DFT results

tetragonal Fe5 Ni1 (P4/mmm, tetragonal), +3% [001] uniaxial strain
functional: HISS
remark: not the ground state; doubtful: the cell isn't fully relaxed
magnetization M: 2.64 Bohr magnetons per atom

MoIr5Al4 (P4/mmm)
functional: DFT (PBEsol)
remark: without LO-TO splitting
ω_max(Γ): 450 cm^-1

monoclinic ordered Ta₀.₇₅Nb₀.₂₅As (C2, monoclinic)
functional: DFT (r2SCAN)
volume: 17.4 Å³/atom

monoclinic Al2 Ga1 N4 Y1 (Pm, monoclinic)
functional: DFT (PBEsol)
formation enthalpy: -1.13 eV/atom

trigonal Ca1 Mg2 Sb2 (P3̄m1, trigonal)
functional: DFT (PBEsol)
unit-cell edge length a: 4.643 Å
lattice parameter c: 7.464 Å
crystallographic density Dx: 3.959 g/cm^3
⟨dNN⟩: 2.920 Å
shortest Sb nearest-neighbour distance: 2.843 Å
longest Sb bond length in the first coordination shell: 3.230 Å
measured: a = 4.66, c = 7.58 Å (Al2CaSi2 type, X-ray diffraction), density = 3.95 g/cm³ (Al2CaSi2 type, direct density measurement)

rhombohedral Co1 F6 Sr1 (R3̄m, rhombohedral)
functional: hybrid DFT (HSE06)
remark: doubtful: a missing or small moment may come from starting with too little spin, or none
computed band-gap energy: 2.04 eV

post-perovskite MgGeO3 (Cmcm)
functional: HSE12
computed Eg (direct): 5.300 eV
measured: MgGeO3 (Pbca): optical gap = 5.68 eV (polycrystal, 295 K, diffuse reflectance)

tetragonal Al3 As1 Sb2 (I4̄m2, tetragonal), -3.6% (001) biaxial strain, out-of-plane dimension fixed
functional: TPSS
E_strain: 31.58 meV per atom
average in-plane stress (tensile positive): -5.415 GPa